First-principles data

PET-MAD-S 1.6 (machine-learned potential) run on B2 IrAl (Pm-3m, cubic), +2% axial strain in the [110] direction finished: strain energy per atom = 5.119 meV/atom, uniaxial stress (+ tensile, − compressive) = 5.980 GPa
PBEsol run on rhombohedral CuO (R3m, rhombohedral), +2.4% (0001) biaxial strain, out-of-plane dimension fixed finished: near-Fermi-level density of states (DOS, window half-width ≈ 0.2 eV) = 1.270 states/eV per atom, strain energy per atom = 10.88 meV/atom, average in-plane normal stress (+ tensile, − compressive) = 6.577 GPa
PBEsol run on orthorhombic Ba5Mg (Cmmm, orthorhombic) finished: lowest optical phonon frequency at Γ (imaginary shown as negative) = 16.29 1/cm
M06-2X run on hexagonal WSi2 (P6_222, hexagonal), +2% axial strain in the [0001] direction finished: calculated band gap = 2.7 eV; vs experiment: WSi2 (hexagonal, P6222): band gap 0.4 eV (film, from temperature dependence of resistivity, resistivity versus temperature)
r²SCAN run on monoclinic ordered Ta0.5Nb0.5C (C2/m, monoclinic), C2/m-type ordering finished: V/N = 11 Å³/atom
PBEsol+DMFT run on orthorhombic Mn3Co3Ni2 (Immm, orthorhombic), under biaxial strain of +2% in the (100) plane finished: long-time d-shell moment in the paramagnet (maximum over sites) = 3.207 μB, max. instantaneous d moment = 3.446 μB
PBEsol run on Ag3AlB8 (P6/mmm), on the lattice of Mg3AlB8 finished: near-Fermi-level density of states (DOS, window half-width ≈ 0.4 eV) = 0.235 states/eV per atom
PBEsol run on tetragonal Fe2Pd12ZnHg (I4/mmm, tetragonal), magnetic ordering: ferromagnetic finished: V/N = 14 Å³/atom
PBEsol run on trigonal BaTiRuO6 (P-31m, trigonal), under 4.5 GPa finished: calculated band gap = 0.0 eV
PET-OMAD-S (machine-learned potential) run on orthorhombic BAlN2 (Pca2_1, orthorhombic), under biaxial strain of +3% in the (001) plane finished: V/N = 8 Å³/atom
PBEsol+DMFT run on monoclinic CuTiS3 (P2_1/m, monoclinic) finished: long-time d-shell moment in the paramagnet (maximum over sites) = 0.022 μB, max. instantaneous d moment = 1.479 μB, mass enhancement factor = 1.051
rVV10 run on orthorhombic LuOBr (Pmmn, orthorhombic) finished: incompressibility = 36 GPa
GW (G₀W₀@r2SCAN) run on tetragonal ScAgOSe (P4/nmm, tetragonal) finished: calculated smallest direct gap = 2.131 eV
PET-OMat-S (machine-learned potential) run on CsSbTe2 (R3m) finished: E_f = -0.5 eV/atom
LDA run on Ge3Bi2Se6 (R3m) (remark: doubtful: it includes the strain energy of another functional's geometry) finished: E_f = -0.3 eV/atom
HSE06 run on monoclinic Cs2CdSnTeSe3 (Cm, monoclinic) finished: calculated band gap = 2.5 eV
PET-OMAD-S (machine-learned potential) run on hexagonal LuIrAl (P-62m, hexagonal), under biaxial strain of -2.4% in the (0001) plane finished: lowest optical phonon frequency at Γ (imaginary shown as negative) = 82.10 1/cm
PET-OMat-S (machine-learned potential) run on monoclinic WSnPt2S8 (C2/m, monoclinic) finished: Voigt–Reuss–Hill shear modulus = 23.46 GPa, Young's modulus E in the Hill approximation = 59.34 GPa, Hill-averaged Poisson ratio = 0.265, v_L (polycrystal) = 3.522 km s⁻¹, v_t (polycrystal) = 1.993 km s⁻¹, Debye temperature (elastic) = 234.7 K
r²SCAN run on orthorhombic TiFe2B4 (Immm, orthorhombic) finished: spin polarization near the Fermi level = -51.76 %, largest on-site spin moment = 1.881 μB
LDA run on PbSe3 (P21/m) finished: lowest optical phonon frequency at Γ (imaginary shown as negative) = 33.87 1/cm
PBEsol run on Sc2CoGa (P4/mmm) (remark: without LO-TO splitting) finished: top zone-centre optical mode = 278 1/cm
rVV10 run on monoclinic TiAsSe4 (P2/m, monoclinic) (remark: doubtful: it includes the strain energy of another functional's geometry) finished: E_f = -0.5 eV/atom
PBEsol run on tetragonal Ru2Co2Cu2AlGa (P4mm, tetragonal) finished: calculated band gap = 0.0 eV
r²SCAN run on TiSiO4 (I41/a), +4.5% uniaxial strain along [110], other dimensions held (remark: doubtful) finished: hole conductivity effective mass (directional harmonic mean) = 1.463 mₑ
r²SCAN run on rhombohedral RbCeS2 (R-3m, rhombohedral), shear strain of +4.5% between the [11-20] and [0001] directions finished: largest on-site spin moment = 0.990 μB, strain energy per atom = 4.424 meV/atom, shear stress τ = 1.049 GPa
PBEsol run on tetragonal WNi3AlGa (P4mm, tetragonal) finished: calculated density = 10.41 g/cm^3, average nearest-neighbor distance ⟨d_NN⟩ = 2.501 Å, a-axis length = 2.731 Å, cell parameter along the c axis = 9.768 Å, average nearest-neighbor distance at the 12-coordinate W site = 2.659 Å
N12-SX run on CuBiO2 (P63/mmc) finished: Im(ñ) at 589 nm = 0.000
r²SCAN run on tetragonal MnPd7 (I4/mmm, tetragonal) finished: magnetic moment per atom = 0.0 μ_B/atom
r²SCAN run on Ba2CaRuSe6 (I4/m), +2.4% biaxial strain in the (001) plane finished: a-axis length = 6.930 Å, cell parameter along the c axis = 11.90 Å, calculated density = 5.171 g/cm^3, average nearest-neighbor distance ⟨d_NN⟩ = 2.749 Å, shortest Ca–X distance (X in the first shell) = 2.913 Å, longest Ca–neighbour distance in the first coordination sphere = 2.913 Å
LDA run on cubic PtAg3 (Pm-3m, cubic), shear strain of +2.4% between the [001] and [110] directions finished: calculated band gap = 0.0 eV
rSCAN run on trigonal Ta2Cr3C2N3 (P3m1, trigonal), -2.25% (0001) biaxial strain, out-of-plane dimension fixed finished: near-Fermi-level density of states (DOS, window half-width ≈ 0.2 eV) = 0.220 states/eV per atom
HSE06 run on tetragonal Ag2InGaTe4 (I-42m, tetragonal) finished: calculated band gap = 0.6 eV; vs experiment: AgGa0.5In0.5Te2 (alloy, I-42d): band gap 1.12 eV (film, 295 K, optical absorption edge)